DFT results

Within DFT-PBE, MgMnSe<sub>2</sub> in Cm is found to have a cell length a of 15.49 Å, a lattice constant b of 4.233 Å, a lattice parameter c of 9.981 Å, a theoretical density of 3.735 g cm⁻³, a mean nearest-neighbor separation of 2.562 Å and a conventional unit cell angle β of 104.9 degrees.
Within PBE+D3(BJ), ordered MoS<sub>0.25</sub>Se<sub>1.75</sub> in Cm (at p = 1 GPa) is found to have a cell length a of 25.65 Å, a lattice constant b of 3.250 Å, a lattice parameter c of 5.628 Å, a theoretical density of 7.029 g cm⁻³, a mean nearest-neighbor separation of 2.491 Å and a min. S–1NN distance of 2.399 Å.
Within DFT-PBE, WCrGe<sub>2</sub>Si<sub>2</sub> in Amm2 (+3% equibiaxial strain in (001)) is found to have a cell length a of 4.707 Å, a lattice constant b of 4.711 Å, a lattice parameter c of 7.867 Å, a theoretical density of 8.324 g cm⁻³, a mean nearest-neighbor separation of 2.581 Å and a min. W–1NN distance of 2.638 Å.
Within r2SCAN+D3(BJ), niobium oxytrichloride in P-42<sub>1</sub>m is found to have a cell length a of 10.86 Å and a theoretical density of 3.123 g cm⁻³. Experiment gives it a = 10.896, c = 3.948 Å (diffraction). Experiment gives NbOCl3 (P42/mnm) a density of 3.05 g/cm³.
BiTe in P-3m1 was studied in PBE+D3(BJ), where its cell length a equals 4.427 Å, its lattice parameter c equals 23.80 Å, its theoretical density equals 8.301 g cm⁻³, its mean nearest-neighbor separation equals 3.103 Å, its min. Te–1NN distance equals 3.076 Å and its d<sub>max</sub> from Te to its first coordination shell equals 3.251 Å. Experiment gives it a = 6.47 Å (298 K) and a density of 8.16 g/cm³ (tsumoite, hexagonal).
Y<sub>2</sub>GaVO<sub>7</sub> in Cm (-0.75% axial strain in the [010] direction) was studied in DFT-PBEsol, where its cell length a equals 6.892 Å, its lattice constant b equals 9.172 Å, its lattice parameter c equals 5.066 Å, its theoretical density equals 4.351 g cm⁻³, its mean nearest-neighbor separation equals 1.843 Å and its min. V–1NN distance equals 1.676 Å.
TlCuNiO<sub>2</sub> in Pnma was studied in PBE+U, where its cell length a equals 6.306 Å, its lattice constant b equals 3.099 Å and its lattice parameter c equals 16.46 Å.
MgGeSi2N4 in I-4 was studied in DFT-PBEsol, where its cell length a equals 4.828 Å, its lattice parameter c equals 7.810 Å, its theoretical density equals 3.815 g cm⁻³, its mean nearest-neighbor separation equals 1.869 Å, its min. Mg–1NN distance equals 2.177 Å and its d<sub>max</sub> from Mg to its first coordination shell equals 2.177 Å.
Within DFT-PBEsol, MnNi<sub>3</sub>O<sub>4</sub> in P2/m is found to have a cell length a of 2.974 Å, a lattice constant b of 5.872 Å, a lattice parameter c of 4.162 Å, a theoretical density of 6.741 g cm⁻³, a mean nearest-neighbor separation of 2.075 Å and a conventional unit cell angle β of 90.21 degrees.
InAl2PAs2 in I-4m2 (at 2 GPa) was studied in DFT (r2SCAN), where its cell length a equals 4.026 Å, its lattice parameter c equals 17.12 Å, its theoretical density equals 4.183 g cm⁻³ and its mean nearest-neighbor separation equals 2.439 Å.
CeMg2Si2-type BaPd<sub>2</sub>As<sub>2</sub> was studied in DFT (r2SCAN), where its cell length a equals 4.375 Å, its lattice parameter c equals 5.814 Å, its theoretical density equals 7.460 g cm⁻³ and its mean nearest-neighbor separation equals 2.741 Å. In experiments on it, a = 4.346, c = 5.758 Å (CeMg2Si2 type).
In3AlAs4 in Cm (-1% uniaxial strain along [100]) was studied in DFT-PBE, where its cell length a equals 14.07 Å, its lattice constant b equals 4.291 Å, its lattice parameter c equals 7.439 Å, its theoretical density equals 5.037 g cm⁻³, its mean nearest-neighbor separation equals 2.569 Å and its min. In–1NN distance equals 2.637 Å.
Within DFT-PBE, ordered Ta<sub>0.5</sub>Nb<sub>0.5</sub>O<sub>2</sub> in Cmmm (at p = 12 GPa) is found to have a cell length a of 6.930 Å, a lattice constant b of 6.940 Å, a lattice parameter c of 2.856 Å, a theoretical density of 8.169 g cm⁻³, a mean nearest-neighbor separation of 1.992 Å and a min. Nb–1NN distance of 2.000 Å.
Within DFT-PBE, Sc<sub>2</sub>InAlN<sub>4</sub> in P2/m (-1% equibiaxial strain in (010)) is found to have a cell length a of 5.349 Å, a lattice constant b of 3.205 Å, a lattice parameter c of 5.465 Å, a theoretical density of 5.412 g cm⁻³, a mean nearest-neighbor separation of 2.173 Å and a min. N–1NN distance of 2.116 Å.
Within DFT-PBEsol, LuIn<sub>3</sub> in Pm-3m is found to have a cell length a of 4.526 Å, a theoretical density of 9.301 g cm⁻³ and a mean nearest-neighbor separation of 3.201 Å. In experiments on LuIn3 (Pm-3m), a = 4.553 Å (diffraction).
Within DFT-PBE, WC-type NbN in P-6m2 is found to have a cell length a of 2.960 Å, a lattice parameter c of 2.881 Å, a theoretical density of 8.123 g cm⁻³ and a mean nearest-neighbor separation of 2.235 Å. Measurements on NbN (P-6m2) find a = 2.95, c = 2.772 Å (WC type, N-deficient, NbN0.80-NbN0.90). Measurements on NbN (B1 (NaCl), Fm-3m) find a density of 8.43 g/cm³.
WMoS4 in P-6m2 was studied in r2SCAN+D3(BJ), where its cell length a equals 3.169 Å, its lattice parameter c equals 12.36 Å, its theoretical density equals 6.305 g cm⁻³, its mean nearest-neighbor separation equals 2.403 Å, its min. S–1NN distance equals 2.400 Å and its d<sub>max</sub> from S to its first coordination shell equals 2.405 Å.
In6P5As in C222 was studied in DFT-PBEsol, where its cell length a equals 5.910 Å, its lattice constant b equals 17.72 Å, its lattice parameter c equals 5.910 Å, its theoretical density equals 4.930 g cm⁻³, its mean nearest-neighbor separation equals 2.551 Å and its min. In–1NN distance equals 2.545 Å.
CdZnPt<sub>2</sub>F<sub>12</sub> in P-1 (-3% equibiaxial strain in (001)) was studied in DFT-PBE, where its cell length a equals 5.046 Å, its lattice constant b equals 5.425 Å, its lattice parameter c equals 9.452 Å, its theoretical density equals 5.998 g cm⁻³, its mean nearest-neighbor separation equals 1.987 Å and its min. Cd–1NN distance equals 2.250 Å.
Within DFT (r2SCAN), KF in Fm-3m (at 5 GPa) is found to have a cell length a of 5.132 Å, a theoretical density of 2.855 g cm⁻³, a mean nearest-neighbor separation of 2.566 Å, a min. F–1NN distance of 2.566 Å, a d<sub>max</sub> from F to its first coordination shell of 2.566 Å and a volumetric strain of -10.09 %. In experiments on KF (Fm-3m) at ambient pressure, a = 5.347 Å (298 K). In experiments on KF (carobbiite, Fm-3m) at ambient pressure, the density is 2.48 g/cm³.
Co2MnFe3O8 in R-3m was studied in PBE+U, where its cell length a equals 6.017 Å and its lattice parameter c equals 14.81 Å.
CdHgBr4 in P-4m2 (+1.5% biaxial strain in the (001) plane) was studied in PBE+D3(BJ), where its cell length a equals 4.237 Å, its lattice parameter c equals 11.12 Å, its theoretical density equals 5.266 g cm⁻³, its mean nearest-neighbor separation equals 2.653 Å, its min. Cd–1NN distance equals 2.637 Å and its d<sub>max</sub> from Cd to its first coordination shell equals 2.637 Å.
Zn3SSeTe in P3m1 (-1.5% biaxial strain in the (0001) plane) was studied in DFT-PBE, where its cell length a equals 4.036 Å, its lattice parameter c equals 10.13 Å, its theoretical density equals 5.054 g cm⁻³, its mean nearest-neighbor separation equals 2.442 Å, its min. Zn–1NN distance equals 2.342 Å and its d<sub>max</sub> from Zn to its first coordination shell equals 2.656 Å.
spinel zinc gallate (+3.6% axial strain in the [111] direction) was studied in DFT-PBEsol, where its cell length a equals 8.407 Å, its theoretical density equals 6.018 g cm⁻³, its mean nearest-neighbor separation equals 1.988 Å, its min. Zn–1NN distance equals 1.980 Å, its d<sub>max</sub> from Zn to its first coordination shell equals 2.018 Å and its mean transverse strain ε<sub>trans</sub> equals -0.844 %. Experimentally, unstrained ZnGa2O4 (spinel, Fd-3m) has a = 8.328 Å and a density of 6.17 g/cm³ (single crystal).